{"compound": "ZnMgSe2", "space_group": "R3m, #160", "method": "DFT (LDA)", "formation energy [eV per atom]": -0.90}
{"compound": "copper (Cu)", "measured": "volume = 11.81 Å³/atom (diffraction)", "method": "DFT (r2SCAN)", "mean atomic volume [Å^3/atom]": 11.5}
{"compound": "ZnGePAs", "space_group": "R3m, #160", "system": "+1% biaxial strain in the (0001) plane", "method": "DFT (LDA)", "mean density of states in a window of roughly ±0.2 eV centred on EF [states/eV per atom]": 0.206, "average band velocity magnitude at EF [10⁵ m/s]": 4.567, "strain-induced change in total energy [meV per atom]": 2.065, "mean biaxial stress (tension positive) [GPa]": 1.536}
{"compound": "Sr2CaTi2O7", "space_group": "I4mm", "method": "DFT (LDA)", "calculated lowest direct bandgap [eV]": 2.133}
{"compound": "Ta5Hf2C7", "space_group": "I4/mmm, #139", "system": "+2% uniaxial strain along [110]", "method": "DFT (PBE)", "mean strain normal to the load axis [%]": -0.286}
{"compound": "L21 AlCu2Zr", "method": "DFT (PBE)", "C44 [GPa]": 63.76, "Poisson's ratio (Voigt–Reuss–Hill average)": 0.337, "isotropic aggregate VP [km/s]": 5.360, "transverse sound velocity vt of the polycrystalline aggregate [km/s]": 2.659, "Debye temperature ΘD from the average sound velocity [K]": 358.1}
{"compound": "Co9WTaTi", "space_group": "P3m1, #156", "method": "DFT (r2SCAN)", "mean atomic volume [Å^3/atom]": 11.4}
{"compound": "1T-NbTe2", "space_group": "P-3m1", "measured": "NbTe2 (monoclinic distorted 1T, C2/m): highest zone-centre phonon = 254.1 cm⁻¹ (Raman spectroscopy)", "method": "r2SCAN+rVV10", "remark": "without LO-TO splitting", "highest optical phonon frequency at Γ [cm^-1]": 263}
{"compound": "Nb4Mo2C3N3", "space_group": "P3m1, #156", "method": "DFT (r2SCAN)", "mean density of states in a window of roughly ±0.4 eV centred on EF [states/eV per atom]": 0.318}
{"compound": "pyrargyrite (silver thioantimonite)", "system": "at 1 GPa", "method": "DFT (PBE)", "dilatation ΔV/V [%]": -4.074}
{"compound": "TiSnTe4", "space_group": "P3m1", "method": "r2SCAN+rVV10", "ρ [g/cm3]": 6.149, "nearest-neighbor distance averaged over all atoms [Å]": 2.858, "unit cell dimension a [Å]": 3.972, "unit cell dimension c [Å]": 13.38, "avg. NN distance at the Ti site (6 neighbors) [Å]": 2.806}
{"compound": "CeRhCd2In3", "space_group": "P-4m2", "system": "+2% biaxial strain in the (100) plane", "method": "PET-OMat-S (machine-learned potential)", "mean atomic volume [Å^3/atom]": 24.5}
{"compound": "CsCl-type cobalt aluminide", "measured": "bulk modulus = 162 GPa", "method": "MACE-MPA-0 (machine-learned potential)", "B0 [GPa]": 190}
{"compound": "Li6O2ClBr", "space_group": "P4/mmm, #123", "system": "+2% biaxial strain in the (001) plane, other dimensions held", "method": "DFT (r2SCAN)", "nearest-neighbor distance averaged over all atoms [Å]": 2.126, "shortest Li–neighbor distance in the first coordination shell [Å]": 1.915, "largest Li–ligand distance in the first coordination shell [Å]": 1.990}
{"compound": "TiHfSi4", "space_group": "Amm2, #38", "system": "-1.5% uniaxial strain along [100]", "method": "DFT (PBEsol)", "mean atomic volume [Å^3/atom]": 14.9}
{"compound": "Mo4S7Se", "space_group": "P3m1, #156", "system": "-0.5% biaxial strain in the (0001) plane", "method": "optB88-vdW", "calculated lowest direct bandgap [eV]": 1.321}